| Formula | Symmetry | System | Theory | Remark | Result | experimental value |
|---|---|---|---|---|---|---|
| Hf2PbC MAX phase | - | - | r2SCAN+rVV10 | - | theoretical density 13.48 g cm⁻³; signed distance to the hull of all other phases (positive above) -39 meV atom⁻¹; cohesive energy Ec 6.80 eV/atom; DOS at the Fermi level 0.37 per eV per atom | - |
| Mn5C2 | C2/c | - | r2SCAN | - | K0 139 GPa | - |
| Sb2TeSe2 | C2/m | - | AMSET without the carriers' screening of phonons (r2SCAN's bands fitted to HSE06's, with spin-orbit coupling) | - | Seebeck coefficient calculated with AMSET at 600 K and an electron concentration of 10¹⁹ cm⁻³ -271 μV/K | - |
| tetragonal CaTiO3 | I4/mcm | (211) facet | r2SCAN | - | surface energy 1.24 J/m2 | - |
| CaSn2O5 | Pbam | - | r2SCAN | - | average volume per atom 13.2 Å³ per atom | - |
| Bi2OSe2 | P4/nmm | - | G0W0 with spin-orbit coupling | - | calculated band-gap energy 0.65 eV | - |
| defect chalcopyrite ZnGa2S4 | I-4 | - | strained cells' stresses (r2SCAN+rVV10) | - | P-wave modulus (AMSET input) 98 GPa | - |
| Ti4CN3 | Pm-3m | - | r2SCAN | - | ω_log (r2SCAN) 36.1 meV; clean-limit London penetration depth (r2SCAN) 38 nm; superconducting coherence length in the clean limit 105 nm; superconducting gap variation over the Fermi surface (r2SCAN) 51 %; electron–phonon coupling constant times mean square phonon energy in r2SCAN 1178 meV² | - |
| Sc8OsPt2 | C2/m | (010) facet | r2SCAN | - | surface energy 1.50 J/m2 | - |
| Sr4SbAsO | P4/nmm | temperature: 300 | Boltzmann equation in the hybrid HSE06 | - | orientationally averaged κph at room temperature from the BTE with HSE06 force constants 1.34 W/mK; HSE06 lattice thermal conductivity along the least conductive direction at room temperature 0.87 W/mK; lattice thermal conductivity anisotropy κ_max/κ_min at room temperature (HSE06) 1.81; mean fractional phonon linewidth ⟨Γ/ω⟩ at room temperature from HSE06 7.5 %; coherence fraction κC/κL at room temperature (HSE06, BTE) 15.16 % | - |
| FeTi2O5 | Cmcm | - | HSE06 | - | calculated band-gap energy 1.82 eV | - |
| N-melilite (Y2Si3O3N4) | - | - | r2SCAN | - | theoretical density 4.30 g cm⁻³; signed distance to the hull of all other phases (positive above) 27 meV atom⁻¹; cohesive energy Ec 6.48 eV/atom | - |
| CuZn2GaS4 | I-42m | - | Boltzmann equation in the hybrid HSE06 | - | coherence fraction κC/κL at room temperature (HSE06, BTE) 1.66 %; HSE06 Boltzmann-transport lattice thermal conductivity anisotropy (highest/lowest direction) at room temperature 1.05; LTC in the most thermally resistive direction at room temperature from the phonon Boltzmann equation at the HSE06 level 14.59 W/mK; mode-averaged relative phonon linewidth ⟨Γ/ω⟩ (HSE06 + BTE, 300 K) 2.58 %; HSE06 lattice thermal conductivity κ_lat at room temperature, averaged over x, y and z 14.84 W/mK | - |
| antiperovskite Co3CuN | - | - | r2SCAN+DMFT at 600 K with a fixed double counting, paramagnetic, with an assumed rate for phonons | - | ρ_DMFT(600 K) 61.5 μΩ-cm | - |
| CrTiVTe4 | Cm | - | r2SCAN | - | K0 54 GPa | - |
| Hf2BN | Cmcm | - | Eliashberg theory (on r2SCAN's linear response, with PBEsol's spin-orbit correction) | - | electronic heat capacity coefficient calculated with r2SCAN, after any correction for spin-orbit interaction 3.22 mJ/(mol K²); superconducting transition temperature from anisotropic Eliashberg theory in r2SCAN, including any correction for spin-orbit coupling 1.4 K; electron-phonon coupling constant 0.43; superconducting critical temperature Tc from the isotropic Eliashberg equations 0.7 K; defect-free London length λL calculated with r2SCAN, including the spin-orbit correction if any 57 nm; superconducting coherence length in the clean limit 846 nm | - |
| SrNiIn4 | Cmcm | - | r2SCAN, for the best-conducting or the mean polarisation | - | ħω_p of the lowest plasmon (most conductive polarisation or polarisation average) 11.58 eV | - |
| Sc2Al | P63/mmc | - | r2SCAN, Reuss's bound at 300 K | - | r2SCAN-calculated K_Reuss at room temperature 70.7 GPa | - |
| ScTe | Fm-3m | - | r2SCAN | - | average volume per atom 25.5 Å³ per atom | ScTe (P63/mmc): volume = 24.71 Å³/atom (293 K, diffraction) |
| CePtZn | Pnma | (210) facet | r2SCAN | - | surface energy 1.00 J/m2 | - |
| V5Ge3 | P63/mcm | - | r2SCAN+rVV10 | the magnetic order is undecided | largest site-resolved magnetic moment 1.41 Bohr magnetons; saturation magnetisation μ_0M_s 0.16 T; spin polarization ratio at the Fermi energy (absolute value) 18 % | - |
| CaMg30FeO32 | P4/mmm | - | r2SCAN+U | - | theoretical density 3.66 g cm⁻³; signed distance to the hull of all other phases (positive above) 19 meV atom⁻¹ | - |
| V2Cu | I4/mmm | - | LDA | - | average volume per atom 12.3 Å³ per atom | - |
| AgZnGaTe3 | I-42d | (106) facet | r2SCAN+rVV10 | - | surface energy 0.45 J/m2 | - |
| Fe3Si | I-42m | - | r2SCAN | - | average volume per atom 11.8 Å³ per atom | Fe3Si (Fm-3m): volume = 11.34 Å³/atom (diffraction) |
| Sc2ZnN | Cmcm | - | linear response in r2SCAN | - | electron-phonon coupling constant 0.35 | - |
| weberite-type La3TaO7 | - | - | HSE06 | - | calculated minimum direct band gap 5.21 eV; calculated energy gap including spin-orbit interaction 5.07 eV; theoretical density 7.16 g cm⁻³; signed distance to the hull of all other phases (positive above) -44 meV atom⁻¹ | band gap = 4.6 eV (orthorhombic weberite) |
| La10Bi8O27 | P1 | - | r2SCAN, of the electrons alone, at long wavelengths | - | linear birefringence 0.106; optical index n 2.128 | - |
| Mg2CdZn2Te5 | C2 | - | r2SCAN | - | G 17 GPa; modulus of elasticity in tension 46 GPa | - |
| MnCo2Ga3 | P4/mmm | - | r2SCAN | - | theoretical density 8.52 g cm⁻³; signed distance to the hull of all other phases (positive above) 51 meV atom⁻¹; cohesive energy Ec 3.71 eV/atom; DOS at the Fermi level 0.44 per eV per atom | - |
| stannite-type CuZn2InS4 | - | - | HISS | - | calculated electronic band gap at the HISS level 2.58 eV; calculated Eg^dir − Eg (HISS) 0.00 eV | - |
| sphalerite (ZnS) | - | - | an optimally tuned hybrid (PBE-based) | - | tuned amount of Fock exchange in the short range 31.5 %; spread of the Wannier function used for tuning 2.07 Å² | - |